First-principles data

ScTaO4 [I-4m2] was studied in PBE (remark: without LO-TO splitting), where its maximum zone-center phonon frequency (no LO-TO splitting) equals 662 cm-1.
Within PBE, Sc2ZrN2S2 [P-6m2] (remark: without LO-TO splitting) is found to have a maximum zone-center phonon frequency (no LO-TO splitting) of 668 cm-1.
LaLuCO [R3m] was studied in PBE, where its minimum optical phonon frequency ω_min at the Γ point (imaginary modes negative) equals 78.04 cm-1.
Within rSCAN, AuGaTe2 [I4/mcm] (remark: doubtful: it includes the strain energy of another functional's geometry) is found to have a ΔEf of 0.10 eV per atom.
Within GFN1-xTB (tight binding), Al3P2As [Cc] is found to have a K0 of 69 GPa.
Within HSE06, Cd2Sb2Te5 [P-3m1] (+0.75% uniaxial strain parallel to [11-20]) (remark: doubtful: the step to a band edge, which was taken from another method's bands, may not hold here) is found to have a calculated bandgap of 0.00 eV.
Zr3Cu [Pm-3m] was studied in revPBE, where its average DOS within approximately ±0.2 eV of the Fermi level equals 1.300 states/eV per atom and its ⟨vF⟩ equals 2.726 10⁵ m/s.
Within PBEsol, InAlSb2 [P3m1] ((0001)-plane biaxial strain: +1%) is found to have a calculated bandgap of 0.37 eV.
Within PBE, Pb2TiRuO6 [Pmm2] ((001)-plane biaxial strain: +1.6%) is found to have a magnetization M of 0.06 Bohr magnetons per atom.
PbO [Pmn21] was studied in rev-vdW-DF2, where its atomic volume equals 19.1 A^3/atom. Experimentally, PbO (P4/nmm) has a volume of 19.63 Å³/atom (78 K, diffraction).
Within r2SCAN, B20 FeSi (under 8 GPa pressure) is found to have a calculated bandgap of 0.31 eV. Experimentally, FeSi (cubic B20, P213) at ambient pressure has a band gap of 0.07 eV (single crystal, infrared reflectivity).
Ga3V3N8 [P-6] was studied in r2SCAN, where its calculated lowest direct band-gap energy E_dir equals 0.766 eV.
Within MS2, Hf2NS [P4/mmm] is found to have an atomic volume of 14.1 A^3/atom.
HfTi2N3 [C2/m] was studied in PBEsol, where its smallest first-neighbour distance of titanium equals 2.053 Å and its largest Ti–ligand distance in the first coordination shell equals 2.224 Å.
Within WC, AlNbO4 [P-4m2] is found to have a calculated bandgap of 2.24 eV.
Within PBEsol, Sn3GeSi2N8 [Pm] is found to have an electron effective mass m* of 0.25 m0.
Within PBEsol, AuInSn2 [P-6m2] is found to have a calculated bandgap of 0.00 eV.
Within r2SCAN, Ti3Pt3GeSi2 [P-62m] is found to have a ΔEf of -0.96 eV per atom.
Within LAK, TaWC [P3m1] is found to have an average DOS within approximately ±0.2 eV of the Fermi level of 0.322 states/eV per atom and a ⟨vF⟩ of 6.900 10⁵ m/s.
Within PBE, In2AsSb [P3m1] ((0001)-plane biaxial strain: +2%) is found to have a length of lattice vector a of 4.616 Å, a cell parameter along the c axis of 7.377 Å, a ρ_calc of 5.201 g/cc, a mean NN distance of 2.754 Å, a smallest first-neighbour distance of indium of 2.694 Å and a largest In–ligand distance in the first coordination shell of 2.884 Å.
Within HSE06, K2AgAlCl6 [Fm-3m] (+1.6% biaxial strain in the (001) plane, other dimensions held) is found to have a calculated lowest direct band-gap energy E_dir of 3.642 eV.
Ti2CrN3 [P-3m1] (+4.5% uniaxial strain parallel to [0001]) was studied in PBE, where its magnetization M equals 0.39 Bohr magnetons per atom.
TiMoN [P21/c] was studied in PBE, where its atomic volume equals 12.2 A^3/atom.
Within vdW-DF, Na [Im-3m] is found to have a C44 of 6.55 GPa and a Voigt-Reuss-Hill Poisson ratio ν_VRH of 0.304. As measured, it has a C44 of 4.2 GPa (cubic, single crystal, 298 K, adiabatic) and a Poisson's ratio of 0.315.